Simulation summary

1. Ti2WCu6 (space group P6/mmm): SCAN+rVV10 volume per atom 12.7 A^3/atom
2. YRu3Si2 (space group P6/mmm), +2% biaxial strain in the (10-10) plane: DFT-r2SCAN volume per atom 16.3 A^3/atom
3. Zr3S3Se2Te (space group P3m1), +0.8% biaxial strain in the (0001) plane: rev-vdW-DF2 volume per atom 24.7 A^3/atom
4. monoclinic RhCo₆ (space group No. 12): PET-OMat-S (machine-learned potential) volume per atom 11.4 A^3/atom
5. tetragonal LaAg₂AlPb (space group No. 107), I4mm site ordering, fraction of unlike pairs = 100%: PET-MAD-S 1.6 (machine-learned potential) volume per atom 23.4 A^3/atom
6. A15 Ta: DFT-r2SCAN volume per atom 18.6 A^3/atom [expt.: Ta (P-421m): volume 18.44 Å³/atom (295 K, diffraction)]
7. orthorhombic CaLaGaSi (space group No. 38): PET-OMat-S (machine-learned potential) volume per atom 26.2 A^3/atom
8. trigonal ordered WVSe₁.₅Te₂.₅ (space group No. 156): rev-vdW-DF2 volume per atom 23.4 A^3/atom
9. Ti3Al (space group P63/mmc), -1% biaxial strain in the (11-20) plane: DFT-HSE06 volume per atom 16.3 A^3/atom [expt.: unstrained Ti3Al (P63/mmc): volume 16.72 Å³/atom (300 K, diffraction)]
10. tetragonal Zn₂HgS₂Te (space group No. 119), under 6 GPa: Stillinger-Weber (force field) volume per atom 22.9 A^3/atom
11. Ba3Al2Ge2 (space group Immm): HISS volume per atom 31.9 A^3/atom
12. Na2UF6 (space group P321): HISS volume per atom 12.8 A^3/atom [expt.: Na2UF6 (P3): volume 13.01 Å³/atom (diffraction)]
13. rhombohedral ordered In₀.₈Ga₀.₂N (space group No. 166): MACE-MPA-0 (machine-learned potential) volume per atom 12.3 A^3/atom
14. orthorhombic C₅H₅Br₂N (space group No. 29): vdW-DF-C09 (remark: doubtful: it relaxed to a cell whose proportions differ from the given one's by over 8%) volume per atom 12.6 A^3/atom [expt.: volume 13.59 Å³/atom (293 K, diffraction)]
15. monoclinic Ti₈CdCu₃ (space group No. 12), [001] axis strained uniaxially by +2.4%: DFT-PBEsol volume per atom 15.6 A^3/atom
16. monoclinic TiSn₃S₄Te₄ (space group No. 5), -1.5% (100) biaxial strain: PET-MAD-S 1.6 (machine-learned potential) volume per atom 27.3 A^3/atom
17. rhombohedral Al₆BAs₇ (space group No. 160), +1.5% (0001) biaxial strain: DFT-HSE06 volume per atom 22.1 A^3/atom
18. L12 UPb₃: DFT-PBEsol (remark: not the ground state) volume per atom 26.6 A^3/atom [expt.: volume 27.36 Å³/atom (diffraction)]
19. tetragonal HfPtCuIn (space group No. 93): PET-OMat-S (machine-learned potential) volume per atom 18.0 A^3/atom
20. orthorhombic Pb₂SnO₄ (space group No. 62): SevenNet-0 (machine-learned potential) volume per atom 19.4 A^3/atom
21. monoclinic Ta₂O₅ (space group No. 12), under 3 GPa: DFT-HSE06 volume per atom 13.2 A^3/atom [expt.: Ta2O5 (Pmmm) at ambient pressure: volume 12.73 Å³/atom (diffraction)]
22. rhombohedral V₃IrNi₃Si₅ (space group No. 160): DFT-PBEsol volume per atom 13.8 A^3/atom
23. orthorhombic Ag₂PdSe₂ (space group No. 71): DFT-r2SCAN volume per atom 19.8 A^3/atom
24. hexagonal Hf₃Zr₃GeSi₂ (space group No. 189), +0.5% (11-20) biaxial strain: PET-OMat-S (machine-learned potential) volume per atom 19.7 A^3/atom